Computed values

Calculations on BaNbO₆ScSn (R3m) with SOGGA (remark: doubtful: it includes the strain energy of another functional's geometry) yield a formation energy of -2.8 eV/atom.
With r2SCAN, we obtain for Hg4MgSe4Te (Imm2) a density of 6.971 g/cm³, a mean distance to the nearest neighbour of 2.673 Å, a lattice constant a of 4.428 Å, a lattice constant b of 4.430 Å, a lattice constant c of 30.85 Å and a mean distance from the Mg site to its 4 nearest neighbours of 2.680 Å.
With HSE06, we obtain for Al₅PdY (P4/mmm) (-1% uniaxial strain along [100]) a density of states within about 0.2 eV of the Fermi level of 0.267 states/eV per atom, an energy relative to the unstrained cell of 1.156 meV/atom and a uniaxial stress, positive in tension of -2.024 GPa.
Calculations on Be2CdHgSe4 (I-42m) with PBEsol yield a hole mass (harmonic mean over directions) of 0.228 m_e, a shear modulus (Hill average) of 26.52 GPa, a Young's modulus (Hill average) of 69.87 GPa, an elastic constant C11 of 83.09 GPa and an elastic constant C12 of 49.35 GPa.
Calculations on UPSe (P4/nmm) with LDA yield a density of states within about 0.2 eV of the Fermi level of 2.098 states/eV per atom, a spin polarisation near the Fermi level of 74.36 % and a largest spin moment on one atom of 1.834 μB. Experimentally, it has an ordered moment of 1.35 μB (for U, 4 K, neutron powder diffraction).
With PBEsol, we obtain for RbLiHgTe2 (I-4m2) an electron effective mass of 0.10 m_e.
Calculations on BeMg₅NiSe₈ (Immm) with HSE06 yield a calculated band gap of 0.6 eV.
With PBEsol+SOC, we obtain for InPt₂U (I4/mmm) (+1% biaxial strain in the (001) plane) a density of states within about 0.4 eV of the Fermi level of 1.502 states/eV per atom, a largest spin moment on one atom of 0.640 μB and a largest orbital moment on one atom, in size of 0.730 μB.
Calculations on S₄TeTl₂ (C2/m) with r²SCAN+D3(BJ) yield a mean distance from the Tl site to its 4 nearest neighbours of 2.578 Å.
Calculations on Co₃CrSb₄ (P3̄m1) (spins up-up-down) with PBEsol yield a magnetic moment of 0.1 μB/atom.
With SCAN, we obtain for MnSO4 (Cmcm) (-1.2% biaxial strain in the (001) plane) a magnetic moment of 0.8 μB/atom.
Calculations on AgCu₂Pt (P2/c) (+2% biaxial strain in the (001) plane, other dimensions held) with r2SCAN yield a density of states within about 0.2 eV of the Fermi level of 0.363 states/eV per atom and a mean in-plane stress, positive in tension of 6.244 GPa.